According to GGA-PBEsol, Cs$_2$CuF$_6$ (space group Fm$\bar{3}$m) has a length of lattice vector a of 8.851 angstrom, a ρ$_{calc}$ of 4.248 g cm⁻³, a mean nearest-neighbour (NN) spacing of 2.131 angstrom, a distance from fluorine to the closest atom in its first coordination shell of 1.840 angstrom and a maximum first-shell F–neighbour separation r$_{max}$ of 1.840 angstrom. As measured, it has a = 8.873 Å (diffraction).
At the r²SCAN level, NbSTe (space group F-43m) shows an electronic density of states near the Fermi level (within about 0.4 eV) of 0.662 states/eV per atom.
At the LDA level, Ga$_5$AlN$_6$ (space group Cm) shows a directional harmonic mean hole mass ⟨1/m$_h$*⟩⁻¹ of 0.423 m_e.
At the optB88-vdW level, Nb2S3Se (space group P3m1) shows a ΔE$_f$ of -1.16 eV atom⁻¹.
According to PBE+SOC, 4H-Cu (space group P63/mmc) has an electronic density of states near the Fermi level (within about 0.2 eV) of 0.317 states/eV per atom and an average band velocity magnitude at E$_F$ of 10.22 10⁵ m/s.
At the GGA-PBEsol level, AlB$_2$P$_2$As (space group P3m1) shows a calculated direct band gap of 1.409 eV.
At the GGA-PBEsol level, CsKBr$_2$ (space group P$\bar{3}$m1) (-0.75% biaxial strain in the (0001) plane) shows a length of lattice vector a of 4.689 angstrom, a unit-cell parameter c of 8.443 angstrom, a ρ$_{calc}$ of 3.427 g cm⁻³, a mean nearest-neighbour (NN) spacing of 3.376 angstrom, a distance from potassium to the closest atom in its first coordination shell of 3.315 angstrom and a maximum first-shell K–neighbour separation r$_{max}$ of 3.315 angstrom.
At the rigid-ion Morse (force field) level, Ba$_2$SrSn$_3$O$_9$ (space group P$\bar{3}$m1) shows an elastic modulus C$_{44}$ of 89.81 GPa, a Poisson's ratio (Voigt–Reuss–Hill average) of 0.252, a longitudinal sound velocity v$_l$ (polycrystalline) of 6.336 km/s, a S-wave velocity of the polycrystalline material of 3.651 km/s and an elastic Debye temperature θ$_D$ of 502.6 K.
According to GGA-PBEsol, wurtzite BeO has a static dielectric constant κ of 7.1. Experiment gives it a static permittivity of 6.6.
According to GGA-PBE, PdSe (space group P42/m) (-3% biaxial strain in the (001) plane) has an electronic density of states near the Fermi level (within about 0.4 eV) of 0.268 states/eV per atom, a strain energy E$_s$ of 15.87 meV atom⁻¹ and a mean biaxial stress (tension positive) of -4.140 GPa.
According to GGA-PBE, PbAs$_2$S$_4$ (space group Pnma) (-0.75% uniaxial strain along [001]) has a maximum first-shell As–neighbour separation r$_{max}$ of 2.758 angstrom and an average Poisson strain of 0.185 %.
At the MS2 level, InGa4AlN6 (space group Cm) (+2% biaxial strain in the (010) plane) shows a directional harmonic mean hole mass ⟨1/m$_h$*⟩⁻¹ of 0.427 m_e.
At the GGA-PBE level, NbRu (space group P4/mmm) shows a lowest ω$_{opt}$(Γ) (< 0 if imaginary) of 126.7 cm-1.
At the GGA-PBEsol level, CoAuSn$_8$ (space group C222) (remark: doubtful: the k-mesh, or the interpolation on it, may be too coarse) shows a length of lattice vector a of 6.408 angstrom, a length of lattice vector b of 11.31 angstrom and a unit-cell parameter c of 6.391 angstrom.
At the GGA-PBE level, MgZn$_3$O$_4$ (space group Pc) shows a configurational energy (I$\bar{4}$2m ordering taken as zero) of 0.926 meV atom⁻¹.
According to PET-OMat-S (machine-learned potential), Sn$_2$HfTiO$_6$ (space group I4mm) (at 4 GPa) has a mean atomic volume of 13.2 Å^3/atom.
According to LDA (VWN), CoRhAl$_2$ (space group P4/mmm) has an electronic density of states near the Fermi level (within about 0.2 eV) of 0.434 states/eV per atom, an average band velocity magnitude at E$_F$ of 3.100 10⁵ m/s and a largest single-site spin moment (m$_{max}$) of 0.000 μB.
At the GGA-PBEsol level, VTaO$_4$ (space group Cmmm) shows an electronic density of states near the Fermi level (within about 0.2 eV) of 0.551 states/eV per atom, a spin polarisation near the Fermi level of 88.42 % and a largest single-site spin moment (m$_{max}$) of 1.672 μB.
At the GGA-PBE level, GeSiCSn (space group Pmm2) shows a mean atomic volume of 18.5 Å^3/atom.
According to PET-OMat-S (machine-learned potential), Al$_2$PAs (space group R3m) has an elastic modulus C$_{44}$ of 37.87 GPa.
According to GGA-PBE, GeSnO$_3$ (space group Amm2) has a calculated direct band gap of 2.128 eV.
According to GGA-PBEsol, Ba$_2$NbSnO$_6$ (space group P4/mmm) (-0.75% biaxial strain in the (001) plane) has a mean atomic volume of 14.1 Å^3/atom.
According to PET-OMat-S (machine-learned potential), Pt$_2$AgZn (space group P4/mmm) has a ΔE$_f$ of -0.30 eV atom⁻¹.
At the GGA-PBEsol level, WMn (space group R$\bar{3}$m) (remark: not the ground state) shows a mean atomic volume of 13.6 Å^3/atom.
According to PET-OMat-S (machine-learned potential), Co$_2$PdSi$_6$ (space group P$\bar{3}$m1) (remark: without LO-TO splitting) has a highest optical phonon frequency at Γ of 368 cm-1.
At the PBE+D3(BJ) level, Ge3Si3N8 (space group C2) (remark: doubtful) shows a directional harmonic mean hole mass ⟨1/m$_h$*⟩⁻¹ of 1.495 m_e.
According to MACE-MPA-0 (machine-learned potential), HfSnSe4 (space group P-4m2) has a ΔE$_f$ of -0.62 eV atom⁻¹.
According to GGA-PBE, Ag$_2$CuSn (space group Pmm2) (+3% biaxial strain in the (010) plane, other dimensions held) has an electronic density of states near the Fermi level (within about 0.2 eV) of 0.297 states/eV per atom and a mean biaxial stress (tension positive) of 4.690 GPa.
At the PET-OMAD-S (machine-learned potential) level, Ta$_3$Pb (space group Pm$\bar{3}$n) shows a mean atomic volume of 18.6 Å^3/atom.
At the optB86b-vdW level, face-centered cubic Co shows a mean atomic volume of 10.6 Å^3/atom. Experimentally, it has a volume of 11.13 Å³/atom (diffraction).
At the PET-MAD-S 1.6 (machine-learned potential) level, HfZrN$_2$ (space group P$\bar{6}$m2) (-3.6% biaxial strain in the (0001) plane) (remark: without LO-TO splitting) shows a highest optical phonon frequency at Γ of 676 cm-1.
At the HSE06@PBE level, W3MoO12 (space group I4mm) (+2.4% biaxial strain in the (001) plane) shows a calculated direct band gap of 1.930 eV.